DFT results

Within MACE-MPA-0 (machine-learned potential), Ge<sub>3</sub>Sn<sub>4</sub> (space group C2/m) is found to have an atomic volume of 25.8 Å3/atom.
Zr<sub>4</sub>AsSe<sub>5</sub> (space group C2/m) (biaxially strained by +1.2% in the (001) plane) was studied in MACE-MPA-0 (machine-learned potential), where its atomic volume equals 24.4 Å3/atom.
PdSeBr (space group C2/m) was studied in rev-vdW-DF2, where its atomic volume equals 24.2 Å3/atom.
Ca<sub>2</sub>Cu<sub>3</sub>PdGe<sub>2</sub>P<sub>2</sub> (space group C2) (biaxially strained by +0.8% in the (001) plane) was studied in r²SCAN, where its atomic volume equals 16.8 Å3/atom.
PdNi<sub>2</sub>In (space group P4/mmm) (biaxially strained by -1% in the (001) plane) was studied in CHGNet 0.3.0 (machine-learned potential), where its atomic volume equals 14.4 Å3/atom.
In the lab, Sc (P63/mmc) shows a volume of 24.97 Å³/atom (diffraction). Within r²SCAN, alpha-scandium is found to have an atomic volume of 24.9 Å3/atom.
LaMg<sub>5</sub> (space group F-43m) was studied in BEEF-vdW, where its atomic volume equals 26.3 Å3/atom.
Within HSE06, Mg<sub>2</sub>GeTe<sub>4</sub> (space group I-42m) is found to have an atomic volume of 35.2 Å3/atom.
magnesium nitride (Mg<sub>3</sub>N<sub>2</sub>) (space group P-3m1) was studied in PET-OMat-S (machine-learned potential), where its atomic volume equals 11.8 Å3/atom.
Within PET-OMAD-S+D3(BJ) (machine-learned potential), HfSnSe4 (space group P-3m1) (+2% biaxial strain in the (0001) plane) is found to have an atomic volume of 24.0 Å3/atom.
AlBNSb (space group P3m1) (at 6 GPa) was studied in r2SCAN+rVV10, where its atomic volume equals 13.9 Å3/atom.
D019 Ni<sub>3</sub>In (uniaxial [0001] strain of -2.4%) was studied in r²SCAN, where its atomic volume equals 12.6 Å3/atom.
Experiment gives unstrained Ni2In (P63/mmc) a volume of 12.97 Å³/atom (diffraction). Ni2In (space group Pnma) (+1.5% uniaxial strain along [001]) was studied in PET-MAD-S 1.6 (machine-learned potential), where its atomic volume equals 13.6 Å3/atom.
Zr<sub>6</sub>GeP<sub>2</sub> (space group P-62m) was studied in PBEsol, where its atomic volume equals 18.7 Å3/atom.
Within PBEsol, In<sub>3</sub>Bi<sub>3</sub>Se<sub>7</sub>S (space group R3m) (biaxially strained by +1.5% in the (11-20) plane) is found to have an atomic volume of 29.8 Å3/atom.
KGaSiS<sub>4</sub> (space group C2) was studied in SevenNet-l3i5 (machine-learned potential), where its atomic volume equals 26.8 Å3/atom.
Zn2SnGeAsSb3 (space group P1) (at 1 GPa) was studied in CHGNet 0.3.0 (machine-learned potential), where its atomic volume equals 28.3 Å3/atom.
Ba<sub>2</sub>SnI<sub>6</sub> (space group R-3m) was studied in r2SCAN+rVV10, where its atomic volume equals 47.7 Å3/atom.
Within PET-OMAD-S (machine-learned potential), AlAsS<sub>2</sub> (space group P2/c) is found to have an atomic volume of 19.1 Å3/atom.
ilmenite-type ZnSnO3 (space group R-3) (-2% uniaxial strain along [0001]) was studied in CHGNet 0.3.0 (machine-learned potential), where its atomic volume equals 11.8 Å3/atom.
MgHf<sub>2</sub>N (space group C2/m) was studied in MS0, where its atomic volume equals 17.0 Å3/atom.
CoNi<sub>2</sub>Al<sub>3</sub> (space group P-3m1) was studied in r²SCAN, where its atomic volume equals 11.6 Å3/atom.
AgAl<sub>2</sub>S<sub>4</sub> (space group P-42m) was studied in PBEsol, where its atomic volume equals 21.2 Å3/atom.
Ti<sub>3</sub>CrN<sub>2</sub> (space group Imma) was studied in SevenNet-l3i5 (machine-learned potential), where its atomic volume equals 11.8 Å3/atom.